Calculated properties

rhodium monosilicide (RhSi) in No. 14, (100)-plane biaxial strain: -1.5% by vdW-DF-cx => calculated bandgap 0.00 eV
WSSe in No. 160 by vdW-DF-C09 => calculated bandgap 0.80 eV [measured: WSSe (R3m): optical gap 1.84 eV (film, 1 layer, photoluminescence band centre)]
AlPb2BiO6 in Fm-3m by PBE => calculated bandgap 0.00 eV
Sc2InGaO6 in P-3m1, +2% biaxial strain in the (0001) plane, other dimensions held by PBEsol => calculated bandgap 1.79 eV
Y3Sc2Ga3N8 in Cm by HSEsol => calculated bandgap 2.46 eV
ordered Ga0.25Al0.75Se in No. 121 by PBEsol => calculated bandgap 0.00 eV
GeSiN2O in No. 4 by HSE06+D3(BJ) => calculated bandgap 5.44 eV
GaC in No. 194 by BLYP => calculated bandgap 0.00 eV
TiPbBr6, two-dimensional structure, +0.8% uniaxial strain along the shortest lattice vector by HSE06 => calculated bandgap 2.37 eV
TlAsPb2N4 in I-4, at 4 GPa by PBEsol => calculated bandgap 0.57 eV
zincblende gallium monoarsenide in No. 216 by PBE0@PBE => calculated bandgap 1.42 eV [measured: band gap 1.43 eV (bulk)]
ordered W0.75Mo0.25O3 in No. 75 by HSE06@PBE => calculated bandgap 2.05 eV
In2GaAsSb2 in P3m1 by PBE => calculated bandgap 0.00 eV
aluminium antimonide (AlSb) in No. 8, initial space group Cm by HSE06 => calculated bandgap 0.00 eV [measured: AlSb (F-43m): band gap 1.6 eV]
Y2InGaS6 in P-6m2, at 1.5 GPa by LDA => calculated bandgap 0.30 eV
titanium(IV) oxybromide (TiOBr2) in No. 123 by GW (G0W0 from PBE) => calculated bandgap 2.04 eV
ordered YSc0.5In0.5N2 in No. 8 by HSE06 => calculated bandgap 2.04 eV
BaSrTi2O6 in P4/mmm, -1% uniaxial strain along [001] by PBE0 => calculated bandgap 4.02 eV [measured: BaSrTi2O6 (alloy, Pm-3m): band gap 3.46 eV (film, optical absorption edge)]
WReS2Se2 in No. 187 by r2SCAN => calculated bandgap 0.00 eV
NiCoRuTa in No. 216 by PBE+rVV10L => calculated bandgap 0.00 eV
Sc2BaSi2 in No. 99 by HSE06 => calculated bandgap 1.21 eV
AlSrSiH in No. 156 by GW (G0W0 from PBE) => calculated bandgap 1.22 eV [measured: optical gap 0.63 eV (at an unstated temperature, by optical absorption)]
ordered Sn1.5GeSi0.5N4 in No. 6 by HSE06@PBE => calculated bandgap 2.32 eV
ordered Mg0.5Cd0.5S0.5Te0.5 in No. 156, (0001)-plane biaxial strain: +3% by PBE+D3(BJ) => calculated bandgap 0.74 eV